DFT results

Cd2Mn3O8 (No. 12), pH: 14
functional: a Pourbaix diagram (r²SCAN, with tabulated energies of ions and oxides)
max. ΔG_pbx (pH 14, 0.6 to 1.5 V): 0.09 eV atom⁻¹
highest atomic fraction in aqueous or gaseous species (excluding O and H atoms) at pH 14 over the potential range 0.6 to 1.5 V: 100 %
volume of oxygen-bearing solid products relative to the original volume at the maximum Pourbaix decomposition energy (pH 14, 0.6 to 1.5 V): 0.00